PBEsol predicts that the Zr-Cr-Pt compound ZrCrPt₆ in P4/mmm has a magnetization M of 0.36 μ_B/atom.

AM05 predicts that the Sc-Co-Ag compound Sc₄CoAg₃ in P4/mmm (uniaxial strain ∥ [001]: +2.4%) has a magnetization M of 0.00 μ_B/atom.

PBEsol gives Zr₂Fe₂GeSb in I-42d (↑↓↑↓ spin stacking of (001) planes) a magnetization M of 0.00 μ_B/atom.

r2SCAN gives the Fe-Ni-Zn compound FeNi₄Zn₃ in P4/mmm ((001) in-plane biaxial strain of -1%) a magnetization M of 0.47 μ_B/atom.

rVV10 predicts that the vanadium tin telluride VSn₄Te₁₀ in P-3m1 has a magnetization M of 0.12 μ_B/atom.

HSE12s predicts that BaLaFeTaO₆ in Cm has a magnetization M of 0.40 μ_B/atom.

LDA predicts that the V-Au compound VAu₃ in Pm-3m (at the lattice parameters of VPt₃) has a magnetization M of 0.82 μ_B/atom.

LDA predicts that the Fe-Al-Sn compound Fe₃Al₂Sn in P-3m1 has a magnetization M of 0.16 μ_B/atom.

HSE06 gives the Ni-Cu-Sn compound Ni₂CuSn in P4/mmm (at the lattice parameters of Pd₂CuSn) a magnetization M of 0.26 μ_B/atom.

r2SCAN predicts that Pt₄Co₄Si₃Ge in Pm has a magnetization M of 0.36 μ_B/atom.

optB88-vdW predicts that L10 CoPt (uniaxial strain ∥ [001]: +1%) has a magnetization M of 1.09 μ_B/atom. As measured, unstrained CoPt (P4/mmm) has a net moment of 1.2 μB/atom.

SCAN+rVV10 predicts that the vanadium hydride VH₄ in C2/c (at the lattice parameters of SnH₄) has a magnetization M of 0.20 μ_B/atom.